Simulation summary

trigonal Te (space group P3_121), (0001) surface, 6.0 Å film by DFT-HSE06 → calculated band gap 0.73 eV [observed: bulk Te (P3121): band gap = 0.33 eV (298 K)]
Ag1 Au4 Cu1 Sn6 (space group R3) by optB88-vdW → calculated band gap 0.00 eV
ordered Sn0.5Ge0.5Sb2Te4 (space group C2/m), two-dimensional (2D) nanosheet, 1 layer by HSE06@PBE → calculated band gap 0.87 eV
I1 Li1 O3 (space group P6_3), (10-10) surface, 14.0 Å film by DFT-PBEsol → calculated band gap 3.35 eV [observed: bulk I1 Li1 O3 (P63): band gap = 4.43 eV (experimental indirect gap at room temperature)]
Ag1 B1 P2 S6 (space group C2), two-dimensional (2D) nanosheet, 1 layer by PW91 → calculated band gap 1.21 eV
wurtzite AlP, (10-10) surface, 6.7 Å film by DFT-HSE06 → calculated band gap 2.60 eV [observed: bulk AlP (F-43m): band gap = 2.45 eV (300 K)]
alpha-B (space group R-3m), (0001) surface, 8.3 Å film by DFT-PBE → calculated band gap 0.00 eV [observed: bulk B (phase not stated): band gap = 1.55 eV (298 K)]
Co1 Pd1 (space group Pmmm), (110) surface, 4.2 Å film by DFT-r2SCAN → calculated band gap 0.00 eV [observed: bulk Pd0.5Co0.5 (alloy): band gap = 0 eV (metallic, no gap)]
NiSi (space group Pmmn), (010) surface, 6.5 Å film by vdW-DF2 → calculated band gap 0.00 eV [observed: bulk NiSi (Pnma): band gap = 0 eV (a metal, no gap)]
Cu, (001) surface, 7.1 Å film by DFT-PBE → calculated band gap 0.00 eV [observed: bulk Cu (Fm-3m): band gap = 0 eV (a metal, no gap)]
TaNbAsP (space group Imm2), (100) surface, 6.7 Å film by DFT-r2SCAN → calculated band gap 0.00 eV
CuPt-ordered Ga0.5Al0.5As (space group R3m), (11-20) surface, 6.1 Å film by MS2 → calculated band gap 0.52 eV
brookite TiO2 (space group Pbca) by DFT-HSE06 → calculated band gap 3.81 eV [observed: band gap = 3.2 eV (brookite)]
tetragonal YOF by DFT (LDA) → calculated band gap 4.79 eV [observed: YOF (R-3m): band gap = 7.2 eV (powder)]
Ga1 P1 by revPBE → calculated band gap 1.70 eV [observed: band gap = 2.26 eV (zinc blende, indirect)]
Ag3 Al1 (space group Pmmn) by DFT (LDA) → calculated band gap 0.00 eV